First-principles data

At the PBE+D3(BJ) level, a sheet of YInSSe2 in R3m (1 layer) shows an energy of cleavage of 0.3 J m⁻². At the DFT-PBE level, the (1 1 0) face of InP (16.6 Å thick film) shows an ionization energy of 5.2 eV. In the lab, it shows an ionisation energy of 5.69 eV (zincblende, (110) face, 300 K, photoemission). At the PBE+D3(BJ) level, P substituting for S (next to 3 Ta) in TaWS2Se2 in P3m1 (1 in 8) shows a ΔE_sub of 2.0 eV. At the DFT-PBE level, a neutral Zr vacancy in HfZrO4 in P-4m2 (under +2.4% of biaxial strain in the (001) plane, 24-atom cell, from the pure elements) shows an E_f of 15.5 eV. At the DFT-HSE06 level, a Br dopant on a Se site (BrSe) (site 2 of 7) in W4SSe7 in P3m1, no. 156 (site fraction 1/21) shows a theoretical widest DOS gap near the Fermi level EF of 0.906 eV and a theoretical electronic gap between occupied and empty levels of 0.000 eV. According to DFT-PBEsol, InGa2N3 in P63mc, no. 186 has a lattice parameter a of 3.293 Å and a cell parameter along the c axis of 16.22 Å. At the DFT-PBE level, GeSi2O6 in C2, no. 5 shows a lattice parameter a of 8.803 Å, a unit cell dimension b of 4.998 Å, a cell parameter along the c axis of 5.572 Å and a lattice angle β of the conventional cell of 90.65 °. At the DFT-PBE level, YScAl2N4 in Cmmm, no. 65 shows a conduction-band effective mass of 0.26 m0. According to DFT-PBEsol, neutral O at an interstitial site (O_i) in ZrGa2-type TiAl2 (36-atom host supercell, Al-rich regime) has an E_f of -2.9 eV. At the DFT-r2SCAN level, the (11-20) face of InAlN2 in P3m1, no. 156 (6.7 Å thick film) shows an ionization energy of 5.6 eV. According to HSE06@PBE, a neutral O interstitial in In2GeSiO7 in Cm (33-atom cell) has a theoretical widest DOS gap near the Fermi level EF of 3.990 eV and a theoretical electronic gap between occupied and empty levels of 3.990 eV. At the DFT (LDA) level, neutral N at an interstitial site (N_i) in Na3In in I4/mmm, no. 139 (32-site supercell) shows a density of electronic states g(E) within roughly 0.4 eV on either side of the Fermi level of 0.474 states/eV per atom. According to HSE06+D3(BJ), the (1 1 0) face of gamma-CuI (10.6 Å thick film) has a theoretical band gap Eg of 2.9 eV. When bulk CuI (F-43m) is measured, the band gap is 2.95 eV. According to PET-OMat-S (machine-learned potential), the (110) surface of GaAlP2 in I-42d (7.7 Å film) has a γ_surf of 0.8 J m⁻². According to DFT-PBE, the (11-20) face of PdSe in P63/mmc, no. 194 (3.9 Å thick film) has a theoretical band gap Eg of 0.0 eV. In experiments on PdSe (B34, P42/m), the band gap is 0.2 eV (polycrystal, thermal gap, n-type). At the TPSS level, double perovskite Sr2CuWO6 (remark: doubtful: it includes the strain energy of another functional's geometry) shows a formation energy per atom of -2.3 eV atom⁻¹. According to DFT-PBEsol, a neutral Pb monovacancy (VPb) in BaCa2PbO in P4/mmm, no. 123 (pure-element reservoirs, 30-atom supercell) (remark: doubtful: it includes the strain energy of another functional's geometry) has an E_f of 2.5 eV. According to DFT-PBE, an Al dopant on a Si site (AlSi) (5-fold site) in SrHg2Si2 in Imm2, no. 44 (-1.2% biaxial strain in the (001) plane (indexed on the ordered cell), 25% Al doping) has a lattice parameter a of 4.013 Å, a unit cell dimension b of 5.168 Å, a cell parameter along the c axis of 11.50 Å, an average bond length at the dopant site (5 nearest neighbors) of 2.634 Å and a volume change per atom of 1.363 %. According to r2SCAN+rVV10, MgCd2Pb3O6 in Imm2, no. 44 has a conduction-band effective mass of 0.39 m0. At the DFT-PBEsol level, a Se dopant on a S site (SeS) (next to 1 Mo and 2 W) in a sheet of WMoS4 (site fraction 1/24) (remark: doubtful) shows an EA of 4.0 eV. At the DFT-PBEsol level, a Pd dopant on a Ni site (PdNi) in FePtNi2 in Cmmm, no. 65 (with 12.5% palladium) shows a density of electronic states g(E) within roughly 0.4 eV on either side of the Fermi level of 1.017 states/eV per atom, a spin polarization P close to the Fermi level of -52.16 %, a net μ_spin per cell of 17.94 μB and a largest local magnetic moment (spin contribution) of 2.945 μB. At the DFT-r2SCAN level, an As dopant on a Ge site (AsGe) (4-fold site) in Ge2Si7C3 in Cm, no. 8 (site fraction 1/6) shows a ΔE_sub of 0.0 eV. According to DFT-PBE, a neutral native Te interstitial (Te_i) in ZrTe2 in P-3m1, no. 164 (27-atom host supercell, Te-rich regime) (remark: doubtful: it includes the strain energy of another functional's geometry) has an E_f of 3.5 eV. At the DFT-PBE level, CdGeNAs in P3m1, no. 156 shows a lattice parameter a of 3.802 Å and a cell parameter along the c axis of 6.421 Å. According to optB88-vdW, a 2D form of 1T-TaS2 (2 monolayers) has a density of electronic states g(E) within roughly 0.2 eV on either side of the Fermi level of 0.518 states/eV per atom. According to DFT-PBEsol, Ca4Li5Al3 in P2/m, no. 10 has a formation energy per atom of -0.1 eV atom⁻¹. At the DFT-r2SCAN level, W2CO in P3m1, no. 156 (remark: doubtful: it includes the strain energy of another functional's geometry) shows a formation energy per atom of -0.2 eV atom⁻¹. According to PET-OMat-S (machine-learned potential), InGa5Al2As8 in Pm, no. 6 has a bulk elastic modulus of 59 GPa. At the DFT-PBE level, a neutral native O interstitial (O_i) in Cu2O in Pn-3m, no. 224 (24-atom host supercell, O-rich regime) shows an E_f of 0.2 eV. At the PBE+U level, a neutral Cl monovacancy (VCl) (4-fold site) in H4Pb2CuO4Cl2 in P4mm, no. 99 (26-site supercell) shows a net μ_spin per cell of 1 μB and a largest local magnetic moment (spin contribution) of 0.408 μB. At the DFT-PBE level, a neutral Y monovacancy (VY) in YGa2 in P6/mmm, no. 191 (24-site supercell) shows a density of electronic states g(E) within roughly 0.4 eV on either side of the Fermi level of 0.504 states/eV per atom. According to DFT-PBEsol, the (110) surface of HfZrZn in I4mm (9.1 Å film) has an avg. NN distance rNN of 2.806 Å, a separation of the film's two opposite outermost atomic planes of 7.011 Å and a shortest interatomic distance of 2.761 Å.